formula, space group, case, experiment, theory, average volume per atom [Å³/atom]
Zn3Hg2S4Se, I-4m2, -, -, DFT-r2SCAN, 23
Nb, Fd-3m, -, Nb (Im-3m): volume 18.56 Å³/atom (diffraction), DFT-PBEsol, 18
Ta4IrPt3Al4, Amm2, at 10 GPa, -, DFT-PBEsol, 15
AlSiO3, P-31m, +2% axial strain in the [1-100] direction, -, DFT-HSE06, 11
Tl3GaAlSb5, Imm2, under biaxial strain of +1.6% in the (010) plane, -, PET-OMat-S (machine-learned potential), 36
TiAgNiGa, F-43m, -, -, AM05, 14
CrTi2HfN4, R3m, under an applied pressure of 6 GPa, -, DFT-r2SCAN, 10
C14H16Ag2N6O8, P-1, under an applied pressure of 4 GPa, "C14H16Ag2N6O8 (P-1) at ambient pressure: volume 9.93 Å³/atom (173 K, diffraction)", r2SCAN+D3(BJ), 8
Ni2In, Pnma, -, Ni2In (P63/mmc): volume 13.56 Å³/atom (diffraction), PET-MAD-S 1.6 (machine-learned potential), 13
BaTiTe3, P3m1, -, -, DFT-PBEsol, 32
NaLiCa2Cl6, R3, -, -, DFT-PBEsol, 24
CdMg4SeTe4, Imm2, -, -, DFT-HSE06, 33
Mg3Hg4Se2Te5, R3m, at 6 GPa, -, DFT-r2SCAN, 29
Ga3AlN4, P3m1, -, -, PET-MAD-S 1.6 (machine-learned potential), 11
SrNiCl6, R-3, -, -, SCAN+rVV10, 24
LaAlSiO, P63mc, -, -, DFT-r2SCAN, 20